cesium rubidium osmium oxide (CsRbOs4O12) (No. 119) (under biaxial strain of -3% in the (001) plane, other dimensions fixed) was studied in PBEsol, where its mean distance to the nearest neighbour equals 1.993 Å, its shortest distance from O to its first shell of neighbours equals 1.847 Å and its longest distance from O to its first shell of neighbours equals 1.899 Å. MnBi2P2I2 (No. 166) (under biaxial strain of -1.5% in the (0001) plane, other dimensions fixed) was studied in LDA, where its magnetic moment equals 0.6 μB/atom. lanthanum lutetium oxide (LaLuO3) (No. 12) (+2% strain applied along the [100] axis) was studied in r2SCAN, where its volume equals 15 Å³/atom. Within PBEsol, KBe2BO3F2 (No. 155) (under 10 GPa pressure) is found to have a hole mass (harmonic mean over directions) of 2.567 m_e. Within PBEsol, the La-Pt compound LaPt (No. 63) is found to have a formation energy of -1.1 eV/atom. When it is measured, the formation enthalpy is -199 kJ/mol (298 K, high temperature calorimetry). WC-type NbN (No. 187) (biaxial ε_∥ = -0.8%, (0001) plane) was studied in PBE (remark: without LO-TO splitting), where its highest zone-center phonon equals 529 cm-1. Within PBE, MoSiC2 (P3m1) (P3m1 order with 25% unlike pairs) is found to have a volume of 12 Å³/atom. Within PET-OMat-S (machine-learned potential), CoCu (Pmm2) is found to have a volume of 11 Å³/atom. Within r2SCAN, zirconium chromium nitride (ZrCrN2) (No. 123) is found to have a density of states within about 0.2 eV of the Fermi level of 0.328 states/eV per atom, a mean Fermi velocity of 5.890 10⁵ m/s, a spin polarisation near the Fermi level of 41.61 % and a largest spin moment on one atom of 3.135 μB. Within r2SCAN, thallium cesium scandium fluoride (Tl2CsScF6) (No. 87) (remark: doubtful) is found to have a hole mass (harmonic mean over directions) of 1.522 m_e. FeGeSi (Fmmm) (+3% biaxial strain in the (001) plane, other dimensions held) was studied in LDA, where its density of states within about 0.4 eV of the Fermi level equals 0.469 states/eV per atom and its largest spin moment on one atom equals 1.373 μB. PbHg2SeTe2 (No. 44) was studied in PET-OMAD-S (machine-learned potential) (remark: without LO-TO splitting), where its highest zone-center phonon equals 140 cm-1. Within PBEsol, CsHSO4 (P21/c) (-1.6% uniaxial strain along [100]) is found to have an electron effective mass of 0.49 m_e. Within PBE, Zn3SSeTe (No. 156) (biaxial ε_∥ = -0.75%, (0001) plane) (remark: doubtful: the gap is so narrow that the bands may be inverted) is found to have a hole mass (harmonic mean over directions) of 0.205 m_e. ε-FeSi (P213) (at 6 GPa) was studied in AM05 (remark: doubtful: the gap is so narrow that the bands may be crossed or inverted), where its calculated smallest direct gap equals 0.145 eV. As measured, FeSi (P213) at ambient pressure has a smallest direct gap of 0.08 eV (single crystal, 4.2 K, infrared reflectivity and THz spectroscopy). Li8S3O (No. 221) was studied in RPBE, where its electron effective mass equals 0.47 m_e.